{"compound": "tetragonal Ag2SrSnSe4", "space_group": "I-42m, no. 121", "method": "HSE06", "remark": "doubtful", "calculated smallest direct gap [eV]": 1.341}
{"compound": "Zr4TiMg5", "space_group": "P4/mmm", "system": "+1% biaxial strain in the (001) plane", "method": "PBEsol", "average DOS within approximately ±0.2 eV of the Fermi level [states/eV per atom]": 0.690, "strain-induced change in total energy [meV per atom]": 0.509, "mean in-plane stress (negative in compression) [GPa]": 0.381}
{"compound": "hexagonal W2MoSe6", "space_group": "P-6m2, no. 187", "system": "(0001) biaxial strain, ε_∥ = +1.5%, ε_⊥ = 0", "method": "r2SCAN+D3(BJ)", "directional harmonic mean hole mass ⟨1/m_h*⟩⁻¹ [mₑ]": 0.847, "strain-induced change in total energy [meV per atom]": 6.478, "mean in-plane stress (negative in compression) [GPa]": 3.299}
{"compound": "Ca2Au4Zn3Ga", "space_group": "P-4m2", "method": "LDA", "remark": "doubtful", "average DOS within approximately ±0.2 eV of the Fermi level [states/eV per atom]": 0.420}
{"compound": "monoclinic Mg2Cd2S2TeSe", "space_group": "Pm, no. 6", "method": "SCAN", "remark": "doubtful: it includes the strain energy of another functional's geometry", "heat of formation [eV/atom]": -1.06}
{"compound": "orthorhombic PtCuPO2", "space_group": "Cmc21, no. 36", "method": "PBEsol", "heat of formation [eV/atom]": -0.89}
{"compound": "monoclinic Rh3ReAs4", "space_group": "Pm, no. 6", "method": "MACE-MPA-0 (machine-learned potential)", "atomic volume [Å^3/atom]": 16.0}
{"compound": "monoclinic Li2YAsO4", "space_group": "P2/m, no. 10", "method": "PBEsol", "heat of formation [eV/atom]": -2.13}
{"compound": "orthorhombic CuC2N3", "space_group": "Cmcm, no. 63", "method": "HSE06+D3(BJ)", "average electron effective mass [mₑ]": 0.38}
{"compound": "hexagonal ZrGe", "space_group": "P63/mmc, no. 194", "method": "PBEsol", "average DOS within approximately ±0.2 eV of the Fermi level [states/eV per atom]": 0.412, "average v_F [10⁵ m/s]": 4.212}
{"compound": "MnZn2WO6", "space_group": "P1", "system": "spins up-up-down", "method": "r²SCAN", "maximum atom-resolved spin moment [μ_B]": 4.388, "energy difference ΔE with respect to the FM-initialised solution [meV per Mn atom]": -10.57}
{"compound": "Sb3GaS4Te2", "space_group": "Cm", "system": "on the lattice of In3GaS4Te2", "method": "r²SCAN", "average nearest-neighbor distance ⟨d_NN⟩ [Å]": 2.480, "mean distance between the antimony site and the 4 closest atoms [Å]": 2.790}
{"compound": "HfMoSi2C4", "space_group": "P3m1", "system": "on the lattice of TiMoSi2C4", "method": "HISS", "average DOS within approximately ±0.2 eV of the Fermi level [states/eV per atom]": 0.130}
{"compound": "monoclinic PtCu5", "space_group": "P2/m, no. 10", "method": "MACE-MPA-0 (machine-learned potential)", "lowest zone-center optical phonon frequency (negative if imaginary) [cm⁻¹]": 73.12}
{"compound": "orthorhombic Fe2Pd3Ni3", "space_group": "Pmmm, no. 47", "method": "HSE06", "remark": "doubtful: it relaxed to a cell whose proportions differ from the given one's by over 8%", "polycrystalline longitudinal elastic wave velocity v_l [km/s]": 4.964, "transverse sound velocity v_t of the polycrystalline aggregate [km/s]": 2.618, "θ_D from elastic constants [K]": 367.3}
{"compound": "monoclinic InGa5Te3Se3", "space_group": "Cm, no. 8", "system": "(001) biaxial strain, ε_∥ = +1%, ε_⊥ = 0", "method": "vdW-DF-cx", "average electron effective mass [mₑ]": 0.26}
{"compound": "monoclinic Ti4CoAl3", "space_group": "Cm, no. 8", "system": "biaxially strained by +1% in the (001) plane", "method": "r²SCAN", "atomic volume [Å^3/atom]": 15.5}
{"compound": "CuAg5", "space_group": "Cmmm", "system": "-1.5% biaxial strain in the (001) plane", "method": "SevenNet-l3i5 (machine-learned potential)", "strain-induced change in total energy [meV per atom]": 1.946, "mean in-plane stress (negative in compression) [GPa]": -1.273}
{"compound": "orthorhombic SbNbO4", "space_group": "Cmc21, no. 36", "method": "r²SCAN", "atomic volume [Å^3/atom]": 13.9, "experimental value": "SbNbO4 (Pna21): volume = 13.47 Å³/atom (diffraction)"}
{"compound": "tetragonal Gd2Cu2In", "space_group": "P4/mbm, no. 127", "method": "r²SCAN", "remark": "doubtful", "near-E_F spin polarization [%]": 14.00}
{"compound": "tetragonal Tl5Sn3", "space_group": "P4/mmm, no. 123", "method": "optB88-vdW", "average DOS within approximately ±0.2 eV of the Fermi level [states/eV per atom]": 0.516}
{"compound": "Sc2TiO5", "space_group": "Cmcm", "system": "+0.8% biaxial strain in the (001) plane", "method": "HSE06", "calculated smallest direct gap [eV]": 4.919}
{"compound": "triclinic C20H28O4", "space_group": "P-1, no. 2", "method": "r2SCAN+D3(BJ)", "heat of formation [eV/atom]": -0.20}
{"compound": "rhombohedral NaScTe2", "space_group": "R-3m, no. 166", "system": "lattice parameters set to NaLuTe2 values", "method": "HSE06", "calculated smallest direct gap [eV]": 2.257}
{"compound": "tetragonal Be8CoIrAl2", "space_group": "P-4m2, no. 115", "system": "under 6 GPa pressure", "method": "mBJ", "remark": "doubtful", "average electron effective mass [mₑ]": 0.38}
{"compound": "monoclinic AuGaSe2", "space_group": "C2/m, no. 12", "system": "lattice parameters set to AuAlSe2 values", "method": "WC", "average DOS within approximately ±0.2 eV of the Fermi level [states/eV per atom]": 0.073}
{"compound": "ZnGeN2", "space_group": "R3m", "method": "PET-OMAD-S (machine-learned potential)", "remark": "without LO-TO splitting", "ω_max(Γ) [cm⁻¹]": 764, "experimental value": "ZnGeN2 (Pna21): highest zone-centre phonon = 785.9 cm⁻¹ (single crystal, polarized micro-Raman)"}
{"compound": "trigonal Sr3NiNb2O9", "space_group": "P-3m1, no. 164", "method": "optB88-vdW", "magnetic moment per atom [μB/atom]": 0.13}
{"compound": "triclinic C4H12Cl6O4Ta2", "space_group": "P-1, no. 2", "method": "r2SCAN+D3(BJ)-ATM", "calculated smallest direct gap [eV]": 3.728}
{"compound": "tetragonal MgRuAgIn", "space_group": "P-42m, no. 111", "method": "r²SCAN", "heat of formation [eV/atom]": -0.09}
{"compound": "orthorhombic Be2STe", "space_group": "Pmc21, no. 26", "method": "MACE-MPA-0 (machine-learned potential)", "lowest zone-center optical phonon frequency (negative if imaginary) [cm⁻¹]": 76.19}
{"compound": "rhombohedral Sr4Pd2Au", "space_group": "R-3m, no. 166", "system": "R-3m ordering, 100% unlike pairs", "method": "r²SCAN", "cell parameter a [Å]": 5.302, "c [Å]": 26.09, "mass density [g/cm^3]": 5.963, "average nearest-neighbor distance ⟨d_NN⟩ [Å]": 3.248}